fct CoPt | DFT (PBEsol) | net magnetic moment: 1.11 μB/atom; vs expt.: net moment = 1.2 μB/atom
InScSe$_3$ (indium scandium selenide), freestanding sheet | DFT (PBEsol) | mean distance to the nearest neighbour: 2.656 Å | height between the outermost atoms: 6.301 Å | lattice constant a: 3.887 Å | lattice constant b: 6.728 Å | mean distance from the Se site to its first shell of neighbours: 2.749 Å
KSrAl7Ge (space group P4mm) | PET-OMat-S (machine-learned potential) | volume: 22.5 Å³/atom
Fe$_2$CoNi intermetallic (space group Pmmm, #47) | WC | density of states within about 0.2 eV of the Fermi level: 1.181 states/eV per atom | mean Fermi velocity: 2.629 10⁵ m/s | spin polarisation near the Fermi level: -24.97 % | largest spin moment on one atom: 2.449 μB
La$_2$BiFeO$_6$ (lanthanum bismuth iron oxide) (space group P$\bar{6}$m2, #187) | revPBE | density of states within about 0.2 eV of the Fermi level: 0.285 states/eV per atom | spin polarisation near the Fermi level: 3.47 % | largest spin moment on one atom: 3.211 μB
FeZn5O6 (space group Cm) | DFT (PBE) | mean distance from the Fe site to its 4 nearest neighbours: 1.994 Å
ordered W$_{0.375}$Mo$_{0.625}$N (space group Cm, #8), (001) biaxial strain, ε = +2% | DFT (PBE) | longest distance from W to its first shell of neighbours: 2.253 Å | strain normal to the (001) plane: -1.402 %
CuAlGaSe$_4$ (copper aluminum gallium selenide) (space group I$\bar{4}$, #82) | r2SCAN meta-GGA | volume: 23.4 Å³/atom
InScO$_3$ (indium scandium oxide) (space group P6$_3$/mmc, #194) | r2SCANh | theoretical smallest direct gap: 3.540 eV
Pb$_3$S$_2$Se (space group I4/mmm, #139), (001) biaxial strain, ε = +1.6% | DFT (PBE) | volume: 28.9 Å³/atom
ordered PtPdSi$_{0.5}$Ge$_{1.5}$ (space group Pm, #6) | DFT-LDA | volume: 15.5 Å³/atom
Sn2CGe (space group P-4m2) | DFT (PBEsol) | density of states within about 0.2 eV of the Fermi level: 0.109 states/eV per atom
ordered MoS$_{0.75}$Te$_{1.25}$ (space group Pm, #6), (001) biaxial strain, ε = +1.5% | PET-OMAD-S+D3(BJ) (machine-learned potential) | volume: 21.2 Å³/atom
AlBN$_2$ (space group R3m, #160), [0001] axis strained uniaxially by -0.5% | DFT-LDA | energy relative to the unstrained cell: 0.418 meV/atom | uniaxial stress, positive in tension: -3.359 GPa
Ti6IrPd (space group P-6m2) | r2SCAN meta-GGA (remark: doubtful: it includes the strain energy of another functional's geometry) | formation energy: -0.34 eV/atom
FePtNi$_3$ intermetallic (space group I4mm, #107), (001) biaxial strain, ε = +2% | DFT (PBE) | net magnetic moment: 0.98 μB/atom
GaB$_5$N$_4$P$_2$ (space group Cm, #8) | PBE+D3(BJ) | shortest distance from Ga to its first shell of neighbours: 1.816 Å | longest distance from Ga to its first shell of neighbours: 1.886 Å
α-PbO2-type SnO2 (space group Pbcn) | HSE06@PBE | theoretical band gap: 3.29 eV; vs expt.: SnO2 (Pbcn): band gap = 3.74 eV (film, optical transmission)
orthorhombic PtSi (space group Pnma, #62), (001) biaxial strain, ε = +2.4% | MACE-MPA-0 (machine-learned potential) | volume: 15.5 Å³/atom; vs expt.: unstrained PtSi (Pnma): volume = 14.79 Å³/atom (diffraction)
ordered In$_{0.75}$Ga$_{0.25}$Se (space group I422, #97) | DFT (PBEsol) | lattice constant a: 7.788 Å | lattice constant c: 6.692 Å | density: 5.974 g/cm³ | mean distance to the nearest neighbour: 2.791 Å | shortest distance from Se to its first shell of neighbours: 2.619 Å | longest distance from Se to its first shell of neighbours: 2.619 Å
GaAlN2 (space group P3m1), +1% biaxial strain in the (0001) plane | DFT (PBE) | strain normal to the (0001) plane: -0.482 %
NiRu3Si8 (space group Pm-3m) | DFT (PBEsol) | volume: 14.3 Å³/atom
cubic ZnS | HSE06@PBE | theoretical band gap: 3.39 eV; vs expt.: band gap = 3.6 eV (sphalerite, at Γ)
Pb5SSe4 (space group I4/mmm), -1.5% biaxial strain in the (110) plane | MACE-MPA-0 (machine-learned potential) | volume: 28.9 Å³/atom
In3Al2P5 (space group I-4m2), -2% biaxial strain in the (001) plane | PET-OMat-S (machine-learned potential) | volume: 23.5 Å³/atom
Mg$_3$Au intermetallic (space group P6$_3$/mmc, #194) | r2SCAN meta-GGA | volume: 19.9 Å³/atom; vs expt.: volume = 19.72 Å³/atom (diffraction)
InI (space group Cmcm) | DFT (PBE) | shear modulus (Hill average): 6.79 GPa | Young's modulus (Hill average): 16.87 GPa
Hf$_5$C$_2$N$_3$ (space group R$\bar{3}$m, #166), (0001) biaxial strain, ε = -2.4% | MACE-MPA-0 (machine-learned potential) | energy relative to the unstrained cell: 25.18 meV/atom | mean in-plane stress, positive in tension: -14.56 GPa
Pd3Fe (space group Pmmn) | MACE-MPA-0 (machine-learned potential) | shear modulus (Hill average): 50.21 GPa | Young's modulus (Hill average): 136.8 GPa | energy relative to the Pm-3m structure: 9.36 meV/atom | Poisson's ratio (Hill average): 0.362 | longitudinal speed of sound in a polycrystal: 4.691 km/s | transverse speed of sound in a polycrystal: 2.182 km/s
ZrTa$_2$IrSi$_4$ (zirconium tantalum iridium silicide) (space group Pm, #6) | DFT (PBEsol) | lattice constant a: 5.080 Å | lattice constant b: 3.827 Å | lattice constant c: 6.324 Å | density: 10.30 g/cm³ | mean distance to the nearest neighbour: 2.496 Å | β of the conventional cell: 96.41 °
beta-Si$_3$N$_4$, under biaxial strain of +2.25% in the (11$\bar{2}$0) plane, other dimensions fixed | SCAN | mean electron effective mass: 0.50 m_e; vs expt.: Si3N4 (amorphous): electron mass = 0.5 m_e (film, approximate value)
Pb3SSeTe (space group No. 107) | DFT (PBEsol) | formation energy: -0.45 eV/atom